DFT results

## ordered Mg3In0.5Al0.5 (space group Amm2, no. 38)
GGA-PBEsol results
lowest Γ-point phonon frequency excluding acoustic modes (imaginary reported as negative): 75.53 cm⁻¹
electron-phonon interaction constant lambda: 0.398
mean free path of electrons at 300 K: 13.29 nm

## RbO3 (space group P21)
DFT-LDA results
computed band gap: 0.00 eV

## Al2MgB6 (space group R-3m, no. 166)
HSE12 results
computed band gap: 0.00 eV

## AlLaGe (space group I4_1md, no. 109)
GGA-PBEsol results
mean atomic volume: 22.8 A^3/atom
experiment: volume = 23.23 Å³/atom (diffraction)

## WAs2 (space group C2/m), +1% biaxial strain in the (001) plane
GGA-PBEsol results
lowest Γ-point phonon frequency excluding acoustic modes (imaginary reported as negative): 114.2 cm⁻¹

## ZnHgBeTe3 (space group Imm2, no. 44)
PET-OMat-S (machine-learned potential) results
lowest Γ-point phonon frequency excluding acoustic modes (imaginary reported as negative): 31.91 cm⁻¹

## Ni4PdCo (space group Cmmm, no. 65), biaxially strained by +2.25% in the (001) plane
r²SCAN+rVV10 results
magnetic moment: 0.89 Bohr magnetons per atom

## AuCs2Br (space group P4/mmm, no. 123)
r²SCAN results
lowest Γ-point phonon frequency excluding acoustic modes (imaginary reported as negative): 42.17 cm⁻¹

## ZnMg2SSe2 (space group Cmc2_1, no. 36)
HSE results
computed minimum direct band gap: 3.552 eV

## BiSrAsO6 (space group P312, no. 149), biaxially strained by -1.2% in the (0001) plane
HSE results
lowest Γ-point phonon frequency excluding acoustic modes (imaginary reported as negative): 117.1 cm⁻¹

## Cu3SbTe4 (space group C2/m, no. 12)
GGA-PBEsol results
mean density of states in a window of roughly ±0.4 eV centred on EF: 0.418 states/eV per atom
highest zone-center phonon frequency of the computed cell: 204.5 cm⁻¹

## B4P3Sb (space group P3m1), +1% uniaxial strain along [1-100]
HSE results
computed band gap: 0.58 eV

## Sn4S5 (space group I4/m)
HSE results
mean density of states in a window of roughly ±0.2 eV centred on EF: 0.347 states/eV per atom

## PbSn3Co2 (space group Fmm2, no. 42), P = 2 GPa
r²SCAN results
first-shell Pb bond distance (max.): 3.434 angstrom
volume change: -1.804 %

## InTlK2O4 (space group P2/m, no. 10)
r²SCAN+D3(BJ)-ATM results
εs: 10.9

## B3PAsSb (space group Imm2, no. 44), P = 9 GPa
vdW-DF results
mean atomic volume: 14.3 A^3/atom

## GaAgPdCa (space group R3m, no. 160)
GGA-PBEsol results
E_f: -0.49 eV per atom

## CuPdRhTi (space group Pmmm, no. 47)
GGA-PBEsol results
mean density of states in a window of roughly ±0.2 eV centred on EF: 0.244 states/eV per atom
average Fermi velocity: 3.441 10⁵ m/s
G_Hill: 94.71 GPa
Young's modulus (Voigt–Reuss–Hill average): 246.9 GPa
ν_VRH: 0.304
longitudinal sound velocity vl (polycrystalline): 5.830 km s⁻¹

## GaAlRh2Y (space group Fmm2, no. 42)
rSCAN results
remark: doubtful: it includes the strain energy of another functional's geometry
ΔH_mix relative to YRh2Ga2 (I4/mmm) and YRh2Al2 (I4/mmm): -7.463 meV/atom

## Cs4AuHCl2 (space group P2/m), +1.5% uniaxial strain along [010]
r²SCAN results
lowest Γ-point phonon frequency excluding acoustic modes (imaginary reported as negative): 22.18 cm⁻¹

## ordered Mg0.25Zn0.75O (space group P-4m2, no. 115)
DFT-LDA results
computed minimum direct band gap: 1.176 eV
experiment: Mg0.25Zn0.75O (alloy, wurtzite, P63mc): band gap = 3.8 eV (film, 300 K, optical absorption)

## GeSi3 (space group P3m1)
LAK results
computed minimum direct band gap: 1.326 eV

## CdBe2S2Se (space group Cmc2_1, no. 36)
DFT-LDA results
E_f: -0.91 eV per atom

## ordered ZnS0.25Se0.75 (space group I-42m, no. 121), uniaxial strain ∥ [001]: +2%
MGGAC results
computed band gap: 2.76 eV